1. HfTiS4 in P-3m1, +2% biaxial strain in the (0001) plane, other dimensions held: hybrid DFT (HSE06) calculated band gap 1.14 eV
2. Pb2ZrTiO6 in Amm2: MACE-MPA-0 (machine-learned potential) (remark: doubtful: it relaxed to a cell whose proportions differ from the given one's by over 8%) volume 14.9 Å³/atom
3. V2WC3 in P-62c: DFT (PBE) density of states within about 0.4 eV of the Fermi level 0.768 states/eV per atom
4. VNiP in F-43m, +3.6% shear strain between [001] and [110]: DFT (PBEsol) mean distance to the nearest neighbour 2.308 Å, shortest distance from Ni to its first shell of neighbours 2.301 Å, longest distance from Ni to its first shell of neighbours 2.358 Å
5. LuSF in R-3m: DFT (PBEsol) volume 18.0 Å³/atom; vs measured: volume 18.72 Å³/atom (diffraction)
6. CoNiSn2 in Pnnm: DFT (PBEsol) energy of formation -0.20 eV/atom
7. SnPbSi2Ge4 in I-4, +2% biaxial strain in the (001) plane: DFT (r2SCAN) energy relative to the unstrained cell 6.641 meV/atom, mean in-plane stress, positive in tension 2.067 GPa
8. Ti6GaPb in P-6m2, at 8 GPa: PET-MAD-S 1.6 (machine-learned potential) volume 16.4 Å³/atom
9. WSSe, freestanding sheet: DFT (r2SCAN) (remark: doubtful) ionization energy 5.98 eV
10. B2 MnNi in Pm-3m: DFT (PBEsol) elastic constant C12 166.0 GPa, elastic constant C44 117.5 GPa, largest spin moment on one atom 3.428 μB, Poisson's ratio (Hill average) 0.368
11. Pb3HfNb2O9 in Cmmm, +1% biaxial strain in the (001) plane: DFT-LDA calculated band gap 0.00 eV
12. ZrTiO4 in P-4m2: DFT (PBE) volume 10.9 Å³/atom
13. CrFe4B2Si in I4/mcm, at 5 GPa: DFT (PBEsol) lattice constant a 5.491 Å, lattice constant c 9.918 Å, density 7.221 g/cm³, mean distance to the nearest neighbour 2.083 Å, shortest distance from Fe to its first shell of neighbours 2.091 Å, longest distance from Fe to its first shell of neighbours 2.130 Å
14. BaZrO3 in I4/mcm: WC mean electron mass 0.50 m_e
15. Ga4PAs3 in Amm2: PET-OMAD-S (machine-learned potential) volume 22.0 Å³/atom
16. AgHgBiS3 in Cc: DFT (r2SCAN) mean distance from the Bi site to its 3 nearest neighbours 2.659 Å
17. AgInSn in Amm2: DFT (PBE) (remark: doubtful) density of states within about 0.2 eV of the Fermi level 0.354 states/eV per atom
18. Mg2Zn3O5 in I-4m2, -1.5% uniaxial strain along [001]: DFT (PBEsol) volume 11.8 Å³/atom
19. 1T-HfSe2: rev-vdW-DF2 shear modulus (Hill average) 24.39 GPa, Young's modulus (Hill average) 59.51 GPa, elastic constant C11 121.7 GPa, elastic constant C12 24.49 GPa, elastic constant C13 9.57 GPa
20. B2 LiMg in Pm-3m: DFT-LDA density of states within about 0.2 eV of the Fermi level 0.412 states/eV per atom, mean Fermi velocity 8.866 10⁵ m/s
21. HfO2 in P42/nmc, +1% uniaxial strain along [001]: DFT (PBEsol) energy relative to the unstrained cell 0.922 meV/atom, uniaxial stress, positive in tension 3.078 GPa
22. Ag2InScF6 in Fm-3m: vdW-DF-C09 mean electron mass 0.23 m_e
23. TiNb2CN2 in P3m1, -2.4% uniaxial strain along [11-20]: DFT (PBEsol) density of states within about 0.2 eV of the Fermi level 0.422 states/eV per atom, energy relative to the unstrained cell 6.210 meV/atom, uniaxial stress, positive in tension -8.550 GPa
24. Pb2ScNbO6 in Amm2: MACE-MPA-0 (machine-learned potential) bulk modulus 93 GPa